Computed values

Task: estimate the HSEsol result for the (010) AlAg2Mn2S6 surface (space group C2/m) (10.1 Å thick).
Answer: net spin moment 0.64 μB per atom

Q: What does DFT-r2SCAN give for Al8CuRh2 (space group C2/m)?
A: The shortest interatomic distance is 2.468 angstrom.

Q: What does DFT-r2SCAN give for a Ti substitutional on Ca in CoCa2C (space group I-42d) (substituted fraction x = 1/12)?
A: The c-axis lattice parameter is 3.569 angstrom, the average distance from the dopant site to its 4 nearest neighbors is 2.360 angstrom and the relative change in volume per atom is -4.689 %.

Q: What does DFT-HSE06 give for AgCuF3 (space group Pnma) (remark: doubtful: the cells may differ in a second way, such as a distortion that only some of them made, so their differences needn't come from the stated change)?
A: The calculated energy gap is 2.88 eV.

Task: estimate the DFT-PBEsol result for PdRbF6 (space group R-3m).
Answer: D(E) averaged from about 0.2 eV below to about 0.2 eV above E_F 1.376 states/eV per atom, G_VRH 6.28 GPa, Hill Young's modulus E_H 16.68 GPa, elastic stiffness coefficient c11 29.57 GPa, elastic stiffness coefficient c12 13.47 GPa and elastic stiffness coefficient c13 7.09 GPa

Task: estimate the DFT-r2SCAN result for a vanadium substitutional on Sn in D019 SnTi3 (space group P63/mmc) (substituted fraction x = 1/6).
Answer: ΔE_sub 1.82 eV

Q: What does DFT-r2SCAN give for a film with its surfaces parallel to the (100) planes of WTaO4 (thickness ≈ 8 Å, indexed as {001} in the underlying tetragonal cell, Ru substituted for the outermost Ta)?
A: The electron affinity χ is 3.64 eV.

When GaSe (P63/mmc) is measured, the band gap is 1.98 eV (295 K, optical absorption).
Q: What does GW (G0W0 from r2SCAN) give for β-gallium selenide?
A: The calculated largest spacing between adjacent energy levels near the Fermi level is 2.048 eV and the calculated energy of the lowest unoccupied state relative to the highest occupied state is 2.048 eV.